First-principles data

Ba2O9V3 in No. 4, (001) biaxial strain, ε = +1% / HSE06 / largest spin moment on one atom: 0.781 μB / energy relative to the unstrained cell: 1.046 meV/atom / mean in-plane stress, positive in tension: 1.085 GPa
CuInTi2 in No. 123 / r²SCAN (remark: doubtful) / largest spin moment on one atom: 0.829 μB
NiWO4 in P2/c / HSE06 (remark: not the ground state) / largest spin moment on one atom: 1.757 μB; vs lab value: ordered moment = 2.25 μB (single crystal, for Ni, single-crystal neutron diffraction)
CuFeI4 in I-4 / rev-vdW-DF2 (remark: not the ground state) / largest spin moment on one atom: 3.444 μB
LaFeGe in I41md / HSE06 (remark: not the ground state) / largest spin moment on one atom: 3.345 μB
Ga3GdO6 in No. 146 / LDA+U / largest spin moment on one atom: 6.861 μB
Cs4IrO4 in No. 12 / optB86b-vdW / largest spin moment on one atom: 1.588 μB
C2MnN2S2 in No. 2 / rVV10 / largest spin moment on one atom: 3.931 μB; vs lab value: C2MnN2S2 (C2/m): ordered moment = 4.02 μB (for Mn, 1.5 K, neutron powder diffraction)
Au2GeMnS4 in No. 82, with the lattice vectors of Ag2MnGeS4 / HSE06 / largest spin moment on one atom: 4.485 μB
I4MgV in No. 166, uniaxially strained by +1.2% along [11-20] / r2SCAN+rVV10 / largest spin moment on one atom: 2.821 μB
CuSeO3 in P-1, at 2 GPa / r2SCAN+D3(BJ) (remark: not the ground state) / largest spin moment on one atom: 0.672 μB; vs lab value: CuSeO3 (monoclinic, P21/c) at ambient pressure: ordered moment = 0.46 μB (for Cu, 1.5 K, neutron diffraction)
MnO6Pb2Te in No. 225 / HSE06 (remark: not the ground state) / largest spin moment on one atom: 4.397 μB
kutnohorite C2CaMnO6 / HLE17 / largest spin moment on one atom: 4.684 μB
F6LiRu in No. 148 / LDA / largest spin moment on one atom: 2.049 μB
CrF6GeIn in No. 143, uniaxially strained by +0.75% along [11-20] / r2SCAN+rVV10 / largest spin moment on one atom: 2.514 μB
ClGdTe in No. 129 / HSE03 / largest spin moment on one atom: 6.885 μB
FeSe3Ta in No. 11 / HSE12 (remark: not the ground state) / largest spin moment on one atom: 3.296 μB
Ba2BiO6Os in No. 148, uniaxially strained by -1.5% along [1-100] / r²SCAN (remark: not the ground state) / largest spin moment on one atom: 1.627 μB
BrCl5Fr2Mn2 in No. 38, uniaxial ε_[100] = +2.4%, ε⊥ = 0 / r2SCAN+rVV10 (remark: not the ground state) / largest spin moment on one atom: 4.557 μB / energy relative to the unstrained cell: 2.792 meV/atom / uniaxial stress, positive in tension: 1.230 GPa
Ag2BaS4V in No. 23 / HSE12 / largest spin moment on one atom: 1.003 μB
PbCrF6 in R-3, on the lattice of PbMoF6 / r²SCAN (remark: doubtful: it relaxed to a cell whose proportions differ from the given one's by over 8%) / largest spin moment on one atom: 1.731 μB
RuAlCl6 in R-3m, -1% uniaxial strain along [0001] / r2SCAN+rVV10 (remark: not the ground state) / largest spin moment on one atom: 0.752 μB / energy relative to the unstrained cell: 0.641 meV/atom / uniaxial stress, positive in tension: -0.682 GPa
CsGdO2 in No. 194 / RS-DDH / largest spin moment on one atom: 6.843 μB
PtS8SnV2 in No. 156 / LDA / largest spin moment on one atom: 1.304 μB